TiVS4 [P2/m, No. 10]
functional: rVV10
magnetic moment per atom: 0.16 μ_B/atom

Fe3CoMn2 [P4/mmm], at 2.5 GPa
functional: GGA-PBEsol
remark: doubtful
magnetic moment per atom: 0.44 μ_B/atom

Sn3VS7Te [P3m1, No. 156]
functional: rVV10+SOC
magnetic moment per atom: 0.10 μ_B/atom

Heusler FeCo2Ge [Fm-3m, No. 225]
functional: HSEsol
magnetic moment per atom: 1.50 μ_B/atom
measured: saturation moment per atom 1.498 μB (polycrystal, saturation magnetization)

D019 Fe3Sn [P63/mmc, No. 194], +1% [1-100] uniaxial strain, lateral dimensions fixed
functional: HSE12
magnetic moment per atom: 2.24 μ_B/atom
measured: unstrained Fe3Sn (P63/mmc): saturation moment per atom 1.7 μB (single crystal, 2 K, SQUID magnetometry)

EuAgSeF [P4/nmm, No. 129], under uniaxial strain of +1% in the [110] direction
functional: HSE06 hybrid DFT
magnetic moment per atom: 1.75 μ_B/atom

CrAlH6 [R-3]
functional: BEEF-vdW
magnetic moment per atom: 0.38 μ_B/atom

FeRh3Al2 [P4/mmm, No. 123], under uniaxial strain of -3% in the [100] direction
functional: GGA-PBEsol
magnetic moment per atom: 0.67 μ_B/atom

CaMgVI6 [P312, No. 149], (0001) biaxial strain, ε = +2%
functional: vdW-DF-cx
magnetic moment per atom: 0.33 μ_B/atom

ScCo2Ag [P4/mmm, No. 123]
functional: HSE06 hybrid DFT
magnetic moment per atom: 0.51 μ_B/atom

MoMnIrNi [Pmmm, No. 47]
functional: optB86b-vdW
remark: doubtful
magnetic moment per atom: 0.41 μ_B/atom

BaSrLaRuO6 [R3, No. 146]
functional: PBE0
remark: not the ground state
magnetic moment per atom: 0.30 μ_B/atom